PET-OMAD-S (machine-learned potential) run on L12 Pt3Zn [Pm-3m] (remark: without LO-TO splitting) finished: highest phonon wavenumber at q = 0 (without LO–TO splitting) = 192 cm-1
DFT (PBEsol) run on Zr3Ge3N8 [C2], +1% biaxial strain in the (100) plane finished: orientationally averaged effective hole mass (harmonic average) = 0.940 m_e, strain energy = 1.140 meV/atom, average of the two in-plane principal stresses (tension taken as positive) = 1.538 GPa
r2SCAN+D3(BJ) run on tetragonal copper(I) gallium oxide (CuGaO₂) [I4mm], at 4 GPa finished: relative volume change = -4.513 %
r2SCAN meta-GGA run on Cd2HfSnO6 [R3] finished: formation energy per atom = -2.2 eV per atom
r2SCAN meta-GGA run on triclinic SnGeSb₂Te₅ [P1], P1 order with 44% unlike pairs (remark: doubtful: it includes the strain energy of another functional's geometry) finished: energy per atom referenced to the Cm atomic arrangement = 0.220 meV/atom
DFT (PBEsol) run on rhombohedral Li₄TaBiNb₂O₁₂ [R3], +1.5% uniaxial strain along [0001] finished: strain energy = 1.500 meV/atom, stress along the uniaxial loading direction (positive for tension) = 2.983 GPa
PET-OMAD-S (machine-learned potential) run on tetragonal Mg₃ZnO₄ [P4/mmm], -4.5% uniaxial strain along [001] finished: strain energy = 16.37 meV/atom, stress along the uniaxial loading direction (positive for tension) = -13.11 GPa
DFT-LDA run on CaPb2 [P63/mmc], -3% biaxial strain in the (0001) plane, other dimensions held finished: N(E) within ~0.2 eV of EF = 0.470 states/eV per atom, strain energy = 21.86 meV/atom, average of the two in-plane principal stresses (tension taken as positive) = -3.553 GPa
DFT (PBEsol) run on trigonal MgBeO₂ [P3m1], +1.5% uniaxial strain along [1-100] finished: unit cell dimension a = 3.035 Å, unit-cell edge length c = 4.804 Å, ρ = 2.862 g/cc, mean NN distance = 1.714 Å, min. Be–1NN distance = 1.587 Å, maximum first-shell bond length around beryllium = 1.587 Å
r2SCAN meta-GGA run on tetragonal BaAg₂V₂O₇ [I4/mmm] finished: net magnetization = 0.0 μ_B/atom
DFT-LDA run on AuBiS2 [P3m1], at 6 GPa finished: atomic volume = 23 Å^3/atom
r2SCAN meta-GGA run on K2PtCl4 [P4/mmm] finished: calculated smallest direct gap = 2.130 eV
SevenNet-0 (machine-learned potential) run on trigonal Al₄TaC₄ [P-3m1] (remark: without LO-TO splitting) finished: highest phonon wavenumber at q = 0 (without LO–TO splitting) = 819 cm-1
DFT (PBE) run on monoclinic CdGeSi₂O₇ [C2], on the lattice of CdSnSi2O7 finished: mean NN distance = 1.756 Å, average of the 6 shortest interatomic distances from the Ge site = 2.007 Å
rev-vdW-DF2 run on tetragonal SrLaC₁₂ [P4/mmm] finished: formation energy per atom = 1.5 eV per atom
WC run on rock-salt cadmium(II) oxide finished: atomic volume = 13 Å^3/atom; vs observed: volume = 12.95 Å³/atom (diffraction)
DFT (PBEsol) run on rhombohedral lithium scandium oxide (LiScO₂) [R-3m] finished: bulk modulus B = 115 GPa
DFT (PBE) run on PbTiO3 [R3m] (remark: doubtful: the cell is unstable against strain in DFT) finished: elastic constant C11 = 223.1 GPa, elastic constant C12 = 77.00 GPa, elastic constant C13 = 36.45 GPa, elastic constant C33 = 159.5 GPa, elastic constant C44 = -41.34 GPa
SevenNet-l3i5 (machine-learned potential) run on cubic V₆FeAu [Pm-3] finished: formation energy per atom = -0.1 eV per atom
HSE06@PBE run on hexagonal GaBNP [P-6m2], -1% biaxial strain in the (0001) plane finished: calculated E_gap = 1.3 eV
PBE+U run on inverse spinel copper cobaltite [Imma] finished: highest spin moment of any atom = 2.540 μB
DFT (PBE) run on orthorhombic W₅Mo₂ [Fmmm], +1.5% biaxial strain in the (001) plane finished: unit cell dimension a = 3.226 Å, b = 4.561 Å, unit-cell edge length c = 31.11 Å, ρ = 16.12 g/cc, mean NN distance = 2.744 Å, min. Mo–1NN distance = 2.740 Å
DFT (PBEsol) run on monoclinic Sn₂GeSi₃N₈ [Pm] finished: electron band mass = 0.33 m_e
DFT (PBE) run on orthorhombic TaFeB₃ [Cmcm] finished: net magnetization = 0.1 μ_B/atom
GFN1-xTB (tight binding) run on GeSi7C8 [R3m], +0.8% biaxial strain in the (0001) plane finished: electron band mass = 0.58 m_e
DFT (PBE) run on triclinic sodium manganese(III) oxide (NaMnO₂) [P-1], -1% biaxial strain in the (001) plane finished: net magnetization = 0.0 μ_B/atom
revPBE run on BeCd2ZnSe4 [Pm], +1.5% biaxial strain in the (100) plane finished: electron band mass = 0.11 m_e
PBE0@PBE run on InGaS₂, 2D sheet (remark: doubtful) finished: EA = 3.5 eV
PET-MAD-S 1.6 (machine-learned potential) run on trigonal GaB₂P₃ [P3m1] finished: elastic constant C44 = 90.02 GPa
DFT (PBEsol) run on orthorhombic MgVPBr [Pmm2] finished: N(E) within ~0.2 eV of EF = 0.669 states/eV per atom, average band velocity magnitude at EF = 2.176 10⁵ m/s, near-EF spin polarization = 93.53 %, highest spin moment of any atom = 2.448 μB
HSE06@PBE run on monoclinic GeSiO₄ [C2], +2.4% uniaxial strain along [100] finished: calculated smallest direct gap = 5.535 eV
DFT (PBE) run on monoclinic PdRuSi₂ [P2₁/m] finished: unit cell dimension a = 5.644 Å, b = 3.122 Å, unit-cell edge length c = 6.478 Å, ρ = 7.671 g/cc, mean NN distance = 2.436 Å, angle β between the conventional lattice vectors a and c = 90.47 degrees